First-principles data

crystal & symmetry & experimental value & method & result \\
\hline
Rh$_{2}$GdSi$_{2}$ & I4/mmm & - & r2SCAN & longitudinal speed of sound 5.90 km/s; transverse speed of sound 3.43 km/s; Debye temperature 444 K \\
PtTe & R$\bar{3}$m & - & vdW-DF3-opt2 & longitudinal speed of sound 3.01 km/s; transverse speed of sound 1.55 km/s; Debye temperature 177 K \\
rock-salt LiF & - & longitudinal speed of sound = 7.32 km/s, transverse speed of sound = 4.31 km/s, Debye temperature = 732 K (calorimetric, low-temperature limit) & r2SCAN+rVV10 & longitudinal speed of sound 7.65 km/s; transverse speed of sound 4.68 km/s; Debye temperature 773 K \\
A15 IrTi$_{3}$ & Pm$\bar{3}$n & Debye temperature = 238 K (A15) & AM05 & longitudinal speed of sound 4.64 km/s; transverse speed of sound 1.22 km/s; Debye temperature 167 K \\
Cr & Im-3m & longitudinal speed of sound = 6.61 km/s, transverse speed of sound = 4.01 km/s, Debye temperature = 630 K (calorimetric, low-temperature limit) & revPBE & longitudinal speed of sound 6.63 km/s; transverse speed of sound 4.14 km/s; Debye temperature 585 K \\
rhombohedral Sb & R$\bar{3}$m & longitudinal speed of sound = 3420 m/s, or 3.42 km/s, transverse speed of sound = 1800 m/s (295 K), Debye temperature = 211 K (low-temperature value) & r2SCAN+D4 & longitudinal speed of sound 3.39 km/s; transverse speed of sound 2.06 km/s; Debye temperature 204 K \\
pyrochlore Re$_{2}$Cd$_{2}$O$_{7}$ & - & Debye temperature = 458 K & RPBE & longitudinal speed of sound 5.48 km/s; transverse speed of sound 2.95 km/s; Debye temperature 418 K \\
C16 NiZr$_{2}$ & - & longitudinal speed of sound = 4.3 km/s (tetragonal CuAl2-type, 300 K, ultrasonic sound velocity), transverse speed of sound = 1.801 km/s (tetragonal CuAl2-type, 300 K, ultrasonic sound velocity), Debye temperature = 240 K (polycrystal, calorimetric, relaxation calorimetry) & optB86b-vdW & longitudinal speed of sound 4.60 km/s; transverse speed of sound 1.73 km/s; Debye temperature 219 K \\
Au & Fm-3m & longitudinal speed of sound = 3240 m/s (293 K, hard drawn), transverse speed of sound = 1.2 km/s (approximate), Debye temperature = 165 K (low-temperature value) & LDA & longitudinal speed of sound 3.40 km/s; transverse speed of sound 1.12 km/s; Debye temperature 148 K \\
B$_{6}$P & R$\bar{3}$m & Debye temperature = 1160 K (boron carbide type, from elastic constants, sound velocities) & optB86b-vdW & longitudinal speed of sound 13.2 km/s; transverse speed of sound 8.55 km/s; Debye temperature 1354 K \\
cubic Si$_{3}$N$_{4}$ & - & longitudinal speed of sound = 12.55 km/s (cubic spinel (gamma), ceramic, Brillouin scattering), transverse speed of sound = 7.84 km/s (cubic spinel (gamma), ceramic, Brillouin scattering); Si3N4 (phase not stated): Debye temperature = 1150 K & revPBE+D3 & longitudinal speed of sound 12.7 km/s; transverse speed of sound 8.02 km/s; Debye temperature 1290 K \\
cubic SrF$_{2}$ & - & longitudinal speed of sound = 5.21 km/s (fluorite, polycrystal), transverse speed of sound = 2.845 km/s (300 K, Hill average of single-crystal elastic constants), Debye temperature = 382 K (fluorite, low-temperature limit) & SCAN & longitudinal speed of sound 5.50 km/s; transverse speed of sound 2.94 km/s; Debye temperature 388 K \\
B1 YS & - & longitudinal speed of sound = 5.79 km/s (from the elastic constants, on a single crystal), transverse speed of sound = 3.181 km/s (single crystal, isotropic average of ultrasonic single-crystal elastic constants), Debye temperature = 370 K (from elastic constants, calculated from measured sound velocities, sound velocity) & vdW-DF2 & longitudinal speed of sound 5.45 km/s; transverse speed of sound 2.88 km/s; Debye temperature 320 K \\
herzenbergite (SnS) & - & longitudinal speed of sound = 3715 m/s (ultrasonic pulse echo), transverse speed of sound = 1701 m/s (ultrasonic pulse echo), Debye temperature = 300 K (orthorhombic layer, calorimetric, three-dimensional Debye fit over narrow temperature range) & rev-vdW-DF2 & longitudinal speed of sound 3.48 km/s; transverse speed of sound 2.06 km/s; Debye temperature 229 K \\
rock-salt VO & Fm-3m & Debye temperature = 614 K & revPBE & longitudinal speed of sound 6.46 km/s; transverse speed of sound 3.07 km/s; Debye temperature 408 K \\
CsCl-type CsI & - & longitudinal speed of sound = 2.225 km/s (CsCl type, 286 K, Hill average of single-crystal elastic constants, ultrasonic pulse), transverse speed of sound = 1.267 km/s (CsCl structure, polycrystal, derived from elastic constants and density, VRH average), Debye temperature = 126 K (from the elastic constants, on a single crystal) & rev-vdW-DF2 & longitudinal speed of sound 2.32 km/s; transverse speed of sound 1.36 km/s; Debye temperature 125 K \\
vulcanite CuTe & Pmmn & - & MS2 & longitudinal speed of sound 2.31 km/s; transverse speed of sound 1.40 km/s; Debye temperature 151 K \\
LaTe$_{3}$ & Cmcm & Debye temperature = 180 K (from the low-temperature heat capacity, on a single crystal) & MS2 & longitudinal speed of sound 2.93 km/s; transverse speed of sound 1.72 km/s; Debye temperature 163 K \\
A15 V3Ir & Pm-3n & Debye temperature = 445 K (A15) & SCAN & longitudinal speed of sound 6.50 km/s; transverse speed of sound 3.61 km/s; Debye temperature 504 K \\
Mn$_{2}$BaP$_{2}$ & I4/mmm & Debye temperature = 348 K (ThCr2Si2-type tetragonal, single crystal, calorimetric, low-temperature heat capacity) & PBE+D3 & longitudinal speed of sound 5.33 km/s; transverse speed of sound 3.02 km/s; Debye temperature 377 K \\
fcc Cu & - & longitudinal speed of sound = 5 km/s (298 K), transverse speed of sound = 2.27 km/s (298 K), Debye temperature = 345 K (0 K, from elastic constants) & PBEsol & longitudinal speed of sound 5.17 km/s; transverse speed of sound 2.54 km/s; Debye temperature 371 K \\
FeNbSb half-Heusler & - & Debye temperature = 375 K (polycrystal, calorimetric, C/T vs T² fit below 11 K) & AM05 & longitudinal speed of sound 5.85 km/s; transverse speed of sound 3.16 km/s; Debye temperature 407 K \\
rhombohedral S & R-3 & S (Fddd): Debye temperature = 187.5 K (single crystal, from elastic constants, ultrasonic wave velocities) & revPBE+D3 & longitudinal speed of sound 3.74 km/s; transverse speed of sound 2.35 km/s; Debye temperature 274 K \\
L12 Cu3Au & Pm-3m & - & r2SCAN & longitudinal speed of sound 4.30 km/s \\
α-AlTi$_{3}$C$_{2}$ & - & longitudinal speed of sound = 8880 m/s (312 MAX phase), transverse speed of sound = 5440 m/s, or 5.44 km/s (312 MAX phase), Debye temperature = 765 K (312 MAX phase, calorimetric) & PBE & longitudinal speed of sound 8.82 km/s; transverse speed of sound 5.50 km/s; Debye temperature 771 K \\
AlB2-type CrB$_{2}$ & P6/mmm & Debye temperature = 570 K (calorimetric, low temperature, acoustic modes only convention, low-temperature heat capacity) & PBEsol & longitudinal speed of sound 9.93 km/s; transverse speed of sound 6.01 km/s; Debye temperature 1005 K \\
Fe$_{2}$As & P4/nmm & Debye temperature = 296 K (polycrystal, calorimetric, low-temperature specific heat) & AM05 & longitudinal speed of sound 5.29 km/s; transverse speed of sound 2.37 km/s; Debye temperature 342 K \\
rutile CrO$_{2}$ & P4$_{2}$/mnm & - & vdW-DF3-opt2 & longitudinal speed of sound 9.03 km/s; transverse speed of sound 4.84 km/s; Debye temperature 746 K \\
NiYSi$_{3}$ & Cmmm & Debye temperature = 466 K (orthorhombic Cmmm, single crystal, calorimetric, thermal relaxation calorimetry) & r2SCAN & longitudinal speed of sound 7.31 km/s; transverse speed of sound 4.44 km/s; Debye temperature 575 K \\
PdPb2 & I4/mcm & Debye temperature = 147 K (single crystal, calorimetric, normal-state low-temperature specific heat) & rVV10 & longitudinal speed of sound 2.72 km/s; transverse speed of sound 1.15 km/s; Debye temperature 131 K \\
K4Si23 & Pm-3n & Debye temperature = 577 K (type-I clathrate) & BLYP & longitudinal speed of sound 7.06 km/s; transverse speed of sound 4.43 km/s; Debye temperature 522 K \\
KI & Fm$\bar{3}$m & longitudinal speed of sound = 2.623 km/s, transverse speed of sound = 1.387 km/s (rock salt, single crystal, 298 K, Hill average of single-crystal constants, ultrasonic pulse), Debye temperature = 132 K (cubic) & optB86b-vdW & longitudinal speed of sound 2.64 km/s; transverse speed of sound 1.46 km/s; Debye temperature 130 K \\